Crystal	Symmetry	System	Functional	Result	measured
WMo3S7Te	P3m1	-	r²SCAN+D3(BJ)	lattice constant a 3.211 Å; lattice constant c 25.19 Å	-
Pb4SiGe	P4/mmm	-	DFT (PBE)	lattice constant a 5.071 Å; lattice constant c 7.154 Å; density 8.389 g/cm³; mean distance to the nearest neighbour 3.085 Å; shortest distance between two atoms 3.076 Å	-
Hf2Zr2C3N	No. 160	-	r2SCAN meta-GGA	lattice constant a 3.287 Å; lattice constant c 32.16 Å	-
tantalum niobium oxide (TaNbO5)	No. 11	Mo_Ta, 1 out of 4	DFT (PBEsol)	lattice constant a 3.826 Å; lattice constant b 7.693 Å; lattice constant c 6.765 Å; mean distance from the doped site to its 6 nearest neighbours 1.944 Å; change in volume per atom -0.735 %	-
SnSSe	No. 164	-	PBE+D3(BJ)	lattice constant a 3.754 Å; lattice constant c 23.62 Å; density 5.293 g/cm³; mean distance to the nearest neighbour 2.642 Å; mean spacing of the layers 5.906 Å	-
Sb2SeSTe	No. 10	Al_Sb (next to 2 S, 1 Se and 3 Te), 1 out of 16	PBE+D3(BJ)	lattice constant a 6.995 Å; lattice constant b 4.052 Å; lattice constant c 9.765 Å; mean distance from the doped site to its 6 nearest neighbours 2.706 Å; change in volume per atom -0.735 %	-
VMoN2	P63/mmc	W substituting for V, 1 in 8	DFT (PBE)	lattice constant a 2.800 Å; lattice constant c 11.11 Å; mean distance from the doped site to its 6 nearest neighbours 2.095 Å; change in volume per atom 1.151 %	-
rhombohedral GeSe	-	-	DFT (PBEsol)	lattice constant a 3.916 Å; lattice constant c 9.816 Å; density 5.792 g/cm³; mean distance to the nearest neighbour 2.670 Å; shortest distance between two atoms 2.670 Å	c = 10.01 Å (powder XRD); GeSe (Pnma): density 5.6 g/cm³
ZrO2	P42/nmc	Ti substituting for Zr, 1 in 8	DFT (PBEsol)	lattice constant a 3.585 Å; lattice constant c 5.073 Å; mean distance from the doped site to its 4 nearest neighbours 1.874 Å; change in volume per atom -1.730 %	-
ordered In0.25Ga0.75As	No. 38	Al_Ga (site 1 of 2), 1 out of 12	r2SCAN meta-GGA	lattice constant a 4.083 Å; lattice constant b 8.185 Å; lattice constant c 11.57 Å; mean distance from the doped site to its 4 nearest neighbours 2.468 Å; change in volume per atom -0.001 %	-
copper indium gallium telluride (Cu2InGaTe4)	No. 82	Ge_Ga, 1 out of 4	r2SCAN meta-GGA	lattice constant a 6.154 Å; lattice constant c 12.28 Å; mean distance from the doped site to its 4 nearest neighbours 2.771 Å; change in volume per atom 0.821 %	-
Ga5Al3N8	P3m1	Si substituting for Ga (site 2 of 5), 1 in 15	DFT (PBE)	lattice constant a 3.182 Å; lattice constant c 20.69 Å; mean distance from the doped site to its 4 nearest neighbours 1.791 Å; change in volume per atom -0.006 %	-
CaHCl	P63/mmc	Te substituting for Cl, 1 in 8	DFT (PBE)	lattice constant a 3.881 Å; lattice constant c 8.356 Å; mean distance from the doped site to its 12 nearest neighbours 3.130 Å; change in volume per atom 4.046 %	-
LaCuOS	P4/nmm	-	DFT (PBE)	lattice constant a 3.996 Å; lattice constant c 8.554 Å	a = 4, c = 8.53 Å
iridium cobalt silicide (IrCoSi2)	No. 4	-	DFT (PBEsol)	lattice constant a 4.562 Å; lattice constant b 4.594 Å; lattice constant c 4.579 Å	-
ZrMoTeO8	No. 156	-	PBE+D3(BJ)	lattice constant a 5.831 Å; lattice constant c 6.240 Å; density 4.001 g/cm³; mean distance to the nearest neighbour 1.809 Å; mean spacing of the layers 6.240 Å	-